First-principles data

| Formula | Symmetry | Case | Functional | Remark | Result | experiment |
|---|---|---|---|---|---|---|
| hexagonal PtSn | - | - | HISS | - | mean density of states in a window of roughly ±0.2 eV centred on E_F 0.282 states/eV per atom; average band velocity magnitude at E_F 13.39 10⁵ m/s | - |
| barium gold phosphide (Ba2AuP) | Fm-3m, No. 225 | - | r2SCAN meta-GGA | - | calculated minimum direct band gap 1.153 eV | - |
| ordered Ga0.4Sc0.6N | R3m, No. 160 | in the Ga2Al3N5 lattice | r2SCAN meta-GGA | without LO-TO splitting | top zone-centre optical mode 900 cm⁻¹ | - |
| Ti2Ta2Cr | P-1 | - | DFT (PBEsol) | - | V/N 15.8 Å³/atom | - |
| wurtzite BAs | P63mc | -0.5% biaxial strain in the (10-10) plane | HSE06 hybrid DFT | - | calculated minimum direct band gap 2.972 eV | unstrained BAs (zinc blende, F-43m): smallest direct gap 4.12 eV (300 K, spectroscopic ellipsometry) |
| CaHg4S3Te2 | R3m, No. 160 | - | HSE06 hybrid DFT | - | ΔE_f -0.44 eV atom⁻¹ | - |
| AlB2-type TaB2 | P6/mmm | +2.4% biaxial strain in the (10-10) plane | SCAN | - | mean density of states in a window of roughly ±0.2 eV centred on E_F 0.346 states/eV per atom; average band velocity magnitude at E_F 8.679 10⁵ m/s; strain energy 20.14 meV atom⁻¹; mean in-plane stress (negative in compression) 14.42 GPa | - |
| MnCo2Ge | Fm-3m | -4.5% biaxial strain in the (001) plane | PBEsol+DMFT | - | largest persistent d-electron local moment in the paramagnet 3.216 Bohr magnetons; largest instantaneous d-shell moment m_inst 3.432 Bohr magnetons | - |
| CdZn5S4Se2 | P3m1, No. 156 | - | r2SCAN meta-GGA | - | density ρ 4.674 g cm⁻³; avg. NN distance r_NN 2.376 Å; cell parameter a 3.912 Å; c-axis lattice parameter 19.45 Å; average of the 4 shortest interatomic distances from the Cd site 2.561 Å | - |
| ordered Sr0.5Ca0.5Mg2GaSn | Amm2, No. 38 | - | BEEF-vdW | - | mean density of states in a window of roughly ±0.2 eV centred on E_F 0.304 states/eV per atom | - |
| yttrium silver sulfide (YAgS2) | Pmm2, No. 25 | - | r2SCAN meta-GGA | - | calculated VBM–CBM gap 0.00 eV | - |
| sphalerite-type cadmium telluride | - | - | r2SCAN meta-GGA | - | V/N 35.3 Å³/atom | volume 34.01 Å³/atom (diffraction) |
| YNbO4 | F-43m | - | r2SCAN meta-GGA | - | cell parameter a 9.169 Å; density ρ 2.118 g cm⁻³; avg. NN distance r_NN 1.891 Å | YNbO4 (C2/c): density 5.52 g/cm³ |
| HfSi5C6 | R3 | +1.5% biaxial strain in the (0001) plane | r2SCAN meta-GGA | - | total (electronic + ionic) dielectric constant 13.6 | - |
| Sc2Se2Te | Immm, No. 71 | under biaxial strain of +1.5% in the (100) plane | evGW@r²SCAN | - | calculated minimum direct band gap 3.057 eV | - |
| Zr3Pt3GeSi2 | Imm2, No. 44 | - | optB88-vdW | doubtful: it includes the strain energy of another functional's geometry | ΔE_f -0.99 eV atom⁻¹ | - |
| hafnium germanide (HfGe) | Cmcm, No. 63 | - | HSE06 hybrid DFT | - | mean density of states in a window of roughly ±0.2 eV centred on E_F 0.285 states/eV per atom | - |
| Cr2Mn | Cmcm | -1.6% biaxial strain in the (010) plane | CHGNet 0.3.0 (machine-learned potential) | - | strain energy 3.483 meV atom⁻¹; mean in-plane stress (negative in compression) -3.160 GPa | - |
| BaHf2As2 | I4/mmm | - | HSE06 hybrid DFT | - | ΔE_f -0.93 eV atom⁻¹ | - |
| BiSbSeTe2 | P2/m, No. 10 | uniaxially strained by -1.5% along [010] | r²SCAN+D3(BJ) | - | cell parameter a 7.397 Å; length of lattice vector b 4.182 Å; c-axis lattice parameter 10.60 Å; density ρ 6.943 g cm⁻³; avg. NN distance r_NN 2.994 Å; shortest Bi–X distance (X in the first shell) 3.035 Å | - |
| Heusler ZrAu2In | - | - | vdW-DF2 | doubtful | average band velocity magnitude at E_F 6.025 10⁵ m/s | - |
| zinc metavanadate (ZnV2O6) | C2, No. 5 | - | N12-SX | - | calculated VBM–CBM gap 4.06 eV | ZnV2O6 (C2/m): band gap 2.09 eV (powder, diffuse reflectance) |
| ordered YScSe1.5S0.5 | Pm, No. 6 | - | DFT-LDA | - | V/N 20.3 Å³/atom | - |
| La-Ag-Zn compound LaAg4Zn | Cmmm, No. 65 | - | r2SCAN meta-GGA | - | ΔE_f -0.21 eV atom⁻¹ | - |